First-principles data

## NbWSSe3 in P3m1, at 2 GPa
HISS results
calculated band gap Eg: 0.00 eV

## cubic AsB
G0W0+BSE results
n(589 nm) with excitonic effects: 3.373
observed: refractive index 3.04 (at 908 nm, Fabry-Perot interference)

## Li₂NaP₂Y in #164
HSE06 results
formation energy from the elements: -1.04 eV/atom

## K3AlGa2O6 in C2/m
HSE06 results
electron effective mass: 0.36 mₑ

## ordered Hf₀.₅Zr₁.₅Sb in #1
HSE06 results
formation energy from the elements: -0.72 eV/atom

## BSF in R3m
LDA results
calculated band gap Eg: 3.79 eV

## YInSe3 in Pnma
LDA results
electron effective mass: 0.31 mₑ

## FH₃Na₄ in #139
SevenNet-0 (machine-learned potential) results
V/N: 13.7 Å^3/atom

## AgInNi₂ in #123
HSE06 results
V/N: 14.4 Å^3/atom

## CaH₆LuNa in #174
PBEsol+D3(BJ) results
V/N: 10.1 Å^3/atom

## CdSe₅Sn₄ in #87
SevenNet-l3i5 (machine-learned potential) results
remark: doubtful: the cell's symmetry or starting geometry may have kept it from a lower structure; without LO-TO splitting
highest optical phonon frequency at Γ: 134 1/cm

## AgLuMg₂ in #216
PBEsol results
C44: 45.25 GPa
isotropic Poisson ratio (VRH): 0.310
isotropic aggregate VP: 3.760 km/s
transverse elastic wave velocity in the polycrystal: 1.974 km/s
θD from elastic constants: 239.0 K

## Co₄V₃Zn in #166
BEEF-vdW results
remark: doubtful: it includes the strain energy of another functional's geometry
formation energy from the elements: -0.11 eV/atom

## Cs2RbAgF4 in Immm
LDA results
remark: doubtful: the cell and its end members may not have kept one structure
ΔH_mix relative to Cs₃AgF₄ (Immm) and Rb₃AgF₄ (Immm): 16.25 meV atom⁻¹

## AlBr₃Cs₂F₃Na in #42
PBEsol results
V/N: 26.4 Å^3/atom

## BeCdTe₃Zn in #9
PBEsol results
wavenumber of the lowest-lying optical phonon at the Brillouin zone centre (negative if imaginary): 40.04 1/cm

## ZrPd3Au2 in Cmmm
HSE06 results
wavenumber of the lowest-lying optical phonon at the Brillouin zone centre (negative if imaginary): 83.18 1/cm

## ordered GaSe₀.₅S₀.₅ in #160, biaxial ε∥ = +1%, (0001) plane
PET-OMAD-S+D3(BJ) (machine-learned potential) results
V/N: 21.8 Å^3/atom

## Al₂N₃Sc in #119, under an applied pressure of 5 GPa
PBEsol results
wavenumber of the lowest-lying optical phonon at the Brillouin zone centre (negative if imaginary): 204.5 1/cm
directionally averaged lattice thermal conductivity κL at 300 K: 91.69 W/mK
basal-plane (⊥ c) lattice thermal conductivity at T = 300 K: 115.3 W/mK
direction-averaged lattice contribution to the thermal conductivity at 300 K with every element isotopically pure: 91.76 W/mK

## AuCaCuLa in #216
PBEsol results
DOS within ~0.2 eV of EF: 0.688 states/eV per atom
Fermi-surface average of vF: 4.628 10⁵ m/s
arithmetic mean of the Voigt and Reuss shear moduli: 24.24 GPa
isotropic Young's modulus in the Voigt–Reuss–Hill (VRH) scheme: 64.39 GPa
C11: 90.97 GPa
C12: 48.31 GPa

## Cu₂LiSe₄V in #111
PBEsol results
bulk modulus B: 24 GPa

## Ba₃S₂Se in #164, keeping the Pb₃S₂Se lattice
HISS+SOC results
calculated minimum direct band gap: 2.509 eV

## N₃NbTa₂ in #46
HSE12s results
calculated band gap Eg: 0.00 eV

## GeTi in #62
PBEsol results
remark: doubtful
intrinsic resistivity at 300 K: 26.8 micro-ohm cm
observed: resistivity 152.2 μΩ cm (298 K)